| crystal | space group | system | functional | remark | calculated band gap [eV] | lab value |
|---|---|---|---|---|---|---|
| ordered Na0.75Li0.25S | P-6m2, hexagonal | -1% [0001] uniaxial strain | GW (G0W0@PBE) | - | 2.85 | - |
| SnGeTe2 | R-3m | +1.2% biaxial strain in the (0001) plane | DFT-PBEsol | doubtful: the gap is so narrow that the bands may be crossed or inverted | 0.02 | - |
| trigonal selenium | - | - | HSE06@PBE | - | 1.00 | band gap = 1.8 eV (hexagonal selenium, quoted experimental value) |
| KCsBrI | P4mm, tetragonal | (100) biaxial strain, ε = -2% | WC | - | 3.98 | - |
| rutile hafnia | - | - | HSE06@PBE | - | 5.91 | HfO2 (phase not stated): band gap = 5.6 eV (approximate, gate dielectric) |
| alpha-cesium chloride | - | (111) biaxial strain, ε = +1% | GLLB-SC | - | 9.36 | unstrained CsCl (Pm-3m): band gap = 8.3 eV |
| Ga2In2SSe3 | P3m1, trigonal | under biaxial strain of +2% in the (0001) plane, other dimensions fixed | PBE+D3(BJ) | - | 0.32 | - |
| GaAlBP3 | C2221 | +1.5% shear strain between [010] and [001] | PBE0@PBE | - | 2.52 | - |
| In3Cu5O4 | C2 | +1.5% biaxial strain in the (100) plane | PBE+U | doubtful: the gap is so narrow that the bands may be crossed or inverted | 0.11 | - |
| B2NP | P-4m2 | - | DFT-HSE06 | - | 1.34 | - |
| Pd2PtCoSi4 | Pm, monoclinic | - | DFT (LDA) | - | 0.00 | - |
| Nb2V2HfN5 | I4mm, tetragonal | - | SCAN | - | 0.00 | - |
| ordered SnS0.5Se1.5 | P-6m2, hexagonal | - | HSEsol | - | 0.00 | - |
| Ga6W2Nb | C222, orthorhombic | - | DFT-r2SCAN | - | 0.00 | - |
| ZnGeTi2O6 | R3 | -3% biaxial strain in the (0001) plane | HSE03 | - | 1.73 | - |
| NbTaLu2O8 | Immm, orthorhombic | -1.2% [001] uniaxial strain | SCAN | - | 2.72 | - |
| cadmium indium selenide | I-42m, tetragonal | - | HSE06@PBE | - | 1.45 | CdIn2Se4 (α, P-42m): band gap = 1.55 eV (indirect, photoconductivity) |
| cristobalite-type BAsO4 | I-4 | -3% biaxial strain in the (001) plane | TPSS | - | 4.52 | - |
| orthorhombic tridymite (silicon dioxide) | C2221, orthorhombic | -1% [001] uniaxial strain | DFT-PBEsol | - | 5.59 | unstrained SiO2 (amorphous): band gap = 8.9 eV (approximate) |
| WHfO4 | P4/mmm, tetragonal | - | WC | - | 0.00 | - |
| Al2GaP3 | P3m1, trigonal | - | PBE+D3(BJ)-ATM+SOC | - | 1.53 | - |
| BiYTe3 | R3m, rhombohedral | (0001) biaxial strain, ε = +1.6% | GLLB-SC | - | 1.39 | - |
| Hg3In2S6 | P3m1 | - | HSEsol | - | 0.18 | - |
| cadmium thiogallate | Fd-3m, cubic | +1.2% [001] uniaxial strain | DFT-r2SCAN | - | 1.90 | unstrained CdGa2S4 (I-4): band gap = 3.4 eV (indirect, optical absorption) |
| SnTiS4 | P3m1, trigonal | - | PBE+rVV10L | - | 0.35 | - |
| ordered Cd0.5Zn0.5O | P3m1, trigonal | (0001) biaxial strain, ε = -1.5% | PW91 | doubtful: so small a gap may close between the k-points | 0.04 | - |
| ordered Sn0.1Si0.4Ge0.5 | Imm2, orthorhombic | (001) biaxial strain, ε = -2% | DFT-PBEsol | - | 0.00 | - |
| ordered Hg0.25Cd0.75S | Cm, monoclinic | - | DFT-PBE | - | 0.62 | - |
| K2AgCl3 | P-3m1 | - | GW (G0W0@PBE) | - | 4.89 | - |
| ScBa2SbO6 | P4/mmm, tetragonal | 67% unlike-species pairs, P4/mmm ordering | r2SCAN0 | - | 5.05 | ScBa2SbO6 (Fm-3m): band gap = 4.2 eV (powder, diffuse reflectance) |
| zinc-blende ZnS | F-43m, cubic | +1.6% [111] uniaxial strain | DFT-PBE | - | 2.14 | unstrained ZnS (sphalerite, F-43m): band gap = 3.6 eV (at Γ) |
| RuCoGeSi | Pmm2, orthorhombic | lattice fixed to that of CoNiGeSi | DFT (LDA) | - | 0.00 | - |